First-principles data

Formula  Symmetry  System  Functional  Remark  Result  observed
Ni₆PtPd  P6̄m2, hexagonal  magnetic ordering: ferromagnetic  r2SCAN  -  total magnetic moment per atom 0.64 Bohr magnetons per atom  -
Sn₃HfO₈  P422, tetragonal  -  HSE06  -  calculated band-gap energy 3.20 eV  -
Hf3PtS2Se6  P2/m  -  TASK  -  calculated band-gap energy 0.80 eV  -
Ni₄Co₄N  I4/mmm, tetragonal  +3.6% axial strain along [001] at fixed cross-section  HSE06  -  DOS near EF (about ±0.2 eV) 0.341 states/eV per atom; spin polarization near the Fermi level -47.28 %; maximum site-projected spin moment 2.161 μ_B  -
In3P2As  P-4m2  P-4m2 order with 22% unlike pairs  PBEsol  -  formation enthalpy -0.21 eV/atom  -
dizinc titanate (Zn₂TiO₄)  P4₁22, tetragonal  -  HSE06  -  volume 10.9 Å³ per atom  volume 10.81 Å³/atom (diffraction)
ZnSr₄O₅  I4/m, tetragonal  -  PBEsol  -  ρ 5.319 g/cm³; mean distance to the closest neighbouring atom 2.361 Å; lattice constant a 7.824 Å; c-axis lattice parameter 5.058 Å; average distance from the Zn site to its 6 nearest neighbors 2.369 Å  -
In₂AuAg₇Sb  Cm, monoclinic  -  PBEsol  -  volume 18.3 Å³ per atom  -
Pd₅MnIn₄  P4/mmm, tetragonal  -  MS-B86bl  not the ground state  total magnetic moment per atom 0.44 Bohr magnetons per atom  -
Ca2TiSnPN3  Pm  +2.4% biaxial strain in the (001) plane  r2SCAN  -  volume 15.4 Å³ per atom  -
GaCrVC  P3̄m1, trigonal  -  HSE06  doubtful: it includes the strain energy of another functional's geometry  formation enthalpy -0.14 eV/atom  -
Mn7Cr  I4/mmm  -  r2SCAN  doubtful  bulk modulus K 122 GPa  -